Simulation summary

Compound	Space group	Theory	Calculated energy band gap [eV]	observed
CeIrSb	Pnma	PBEsol	0.00	-
LiSbO$_3$	Pnna	HSE06	4.24	-
chalcopyrite CdSiAs$_2$	I$\bar{4}$2d	HSE06+D3	1.69	band gap 1.6 eV
1T-SiTe$_2$	-	r2SCAN+rVV10	0.00	-
Tl$_2$CdCl$_4$	Cmce	HSE06	3.87	-
CaTiBr$_6$	P312	HSE06	2.59	-
rock-salt LuS	Fm$\bar{3}$m	r²SCAN	0.00	-
KCuMn$_2$O$_6$	P$\bar{3}$1m	r2SCAN+U	1.57	-